Calculated properties

DFT-LDA run on Sn₃HfZr₂O₉ (Cmmm) finished: mean electron effective mass = 0.26 m_e
DFT (PBE) run on TiTaSi₂ (Pmm2), constrained to the TiMoSi₂ lattice finished: density of states within about 0.2 eV of the Fermi level = 0.532 states/eV per atom, mean Fermi velocity = 4.867 10⁵ m/s
r2SCAN+D3(BJ)-ATM run on κ-Al₂O₃, (001) biaxial strain, ε = +2% finished: mean electron effective mass = 0.38 m_e
DFT (PBE) run on CaZrRh₂In₁₀ (Pmmm) finished: formation energy = -0.3 eV/atom
HSE06@PBE run on MgZn₃O₄ (P3m1), (0001) biaxial strain, ε = +1% finished: calculated smallest direct gap = 2.995 eV; vs observed: Mg0.25Zn0.75O (alloy, wurtzite, P63mc): band gap = 3.8 eV (film, 300 K, optical absorption)
DFT (PBE) run on Bi₂CuO₄ (I4/mmm), constrained to the Gd₂CuO₄ lattice finished: calculated band gap = 0.0 eV; vs observed: unstrained Bi2CuO4 (P4/ncc): band gap = 1.48 eV
PBE+D3(BJ) run on Bi₂Sb₂Se₃Te₃ (R3m), (0001) biaxial strain, ε = -1% finished: lattice constant c = 58.93 Å, density = 7.213 g/cm³, mean distance to the nearest neighbour = 2.973 Å, shortest distance from Sb to its first shell of neighbours = 2.971 Å, longest distance from Sb to its first shell of neighbours = 3.007 Å, strain normal to the (0001) plane = 1.058 %
PET-OMat-S (machine-learned potential) run on TaZn2 (Fd-3m), +1% uniaxial strain along [111] finished: volume = 15 Å³/atom
DFT-LDA run on AgCuS (Cmcm) (remark: doubtful: it relaxed to a cell whose proportions differ from the given one's by over 8%) finished: volume = 16 Å³/atom; vs observed: volume = 18.00 Å³/atom (diffraction)
PET-OMat-S (machine-learned potential) run on HfTiO₄ (Pc) finished: volume = 11 Å³/atom
r2SCAN meta-GGA run on ScYO₃ (P3m1) finished: volume = 12 Å³/atom
DFT (PBE) run on RuAsP (Pmn2₁) finished: longest distance from Ru to its first shell of neighbours = 2.518 Å